crystal  symmetry  system  functional  remark  ω_max(Γ) [cm⁻¹]  expt.
Li5PS  P4/mmm  -0.8% uniaxial strain along [001]  DFT (r2SCAN)  without LO-TO splitting  493  -
Ruddlesden–Popper Sr4Ti3O10  -  (001) biaxial strain, ε = -0.5%  r2SCAN+D3(BJ)  without LO-TO splitting  742  -
NbNiGe  P4/nmm  -  DFT (PBEsol)  without LO-TO splitting  302  -
Ba2MgCrO6  Fm-3m  -  DFT (r2SCAN)  without LO-TO splitting  721  -
layered LiMoO2  R-3m  4 GPa  DFT (r2SCAN)  without LO-TO splitting  674  -
YZrP2  R-3m  -  PET-OMAD-S (machine-learned potential)  without LO-TO splitting  349  -
MoIr5  Cmmm  at 16 GPa  DFT (r2SCAN)  without LO-TO splitting  248  -
ScYSe3  P2_1/m  using the ScBiSe3 cell parameters  DFT (r2SCAN)  without LO-TO splitting  291  -
Li2CsCl3  Immm  -  DFT (PBEsol)  without LO-TO splitting  359  -
CuGa3As2Se2  P-4m2  3 GPa  DFT (LDA)  without LO-TO splitting  292  -
BaO  F-43m  -  DFT (LDA)  without LO-TO splitting  288  BaO (Fm-3m): highest zone-centre phonon 146 cm⁻¹ (infrared TO mode)
PdPb2  I4/mcm  using the PdIn2 cell parameters  hybrid DFT (HSE06)  without LO-TO splitting  185  -
Ga2AlP2As  P-3m1  3 GPa  DFT (PBEsol)  without LO-TO splitting  291  -
Pb3SSeTe  P3m1  -  DFT (PBEsol)  without LO-TO splitting  218  -
BN  Fmm2  strained +6.75% in shear between [001] and [100]  r2SCAN+rVV10  without LO-TO splitting  1414  unstrained BN (hexagonal, AA' stacking, P63/mmc): highest zone-centre phonon 1366 cm⁻¹ (Raman spectroscopy)
Cu2SnTe3  Imm2  under biaxial strain of +3% in the (010) plane, other dimensions fixed  DFT (r2SCAN)  without LO-TO splitting  173  -
HgZnS2  P3m1  -  PET-OMAD-S (machine-learned potential)  without LO-TO splitting  330  -
Cs2KI3  P-3m1  -  DFT (PBEsol)  without LO-TO splitting  109  -
K6O2S  P-31m  -  rev-vdW-DF2  doubtful: the pseudopotential, basis or grid may have caused an error; without LO-TO splitting  312  -
SrCaCdAsSb  Cmc2_1  +2% strain applied along the [100] axis  MACE-MPA-0 (machine-learned potential)  without LO-TO splitting  199  -
SrTiO3  P2_1/m  [001] axis strained by +3%, remaining dimensions unchanged  DFT (r2SCAN)  without LO-TO splitting  836  unstrained SrTiO3 (cubic perovskite, Pm-3m): highest zone-centre phonon 546 cm⁻¹ (earlier experimental reports)
PtAl7  Fm-3m  -  PET-OMat-S (machine-learned potential)  without LO-TO splitting  362  -
LiNbPtHg  F-43m  -  DFT (LDA)  without LO-TO splitting  403  -
MoPt2-type VPt2  Immm  -0.75% biaxial strain in the (010) plane  PET-OMAD-S (machine-learned potential)  without LO-TO splitting  239  -
Y2C3N6  C2/m  (001) biaxial strain, ε = -1.5%  hybrid DFT (HSE06)  without LO-TO splitting  2138  -
HgZn2S3  P6_3mc  -  PET-OMat-S+D3(BJ) (machine-learned potential)  without LO-TO splitting  342  -
MgHfAg4  Cmmm  at 3 GPa  DFT (PBEsol)  without LO-TO splitting  247  -
TaNbAsP  Pmm2  -  PET-OMAD-S (machine-learned potential)  without LO-TO splitting  372  -
TaRhPdAg  Pmmm  -  DFT (r2SCAN)  without LO-TO splitting  225  -
ScGaN2  P3m1  -3% uniaxial strain along [1-100]  DFT (r2SCAN)  without LO-TO splitting  644  -
Ba2Sc2O5  C2/m  using the Ba2In2O5 cell parameters  DFT (PBEsol)  without LO-TO splitting  585  -
L12 Pd3Sn  -  under biaxial strain of +1.5% in the (111) plane, other dimensions fixed  DFT (LDA)  without LO-TO splitting  200  -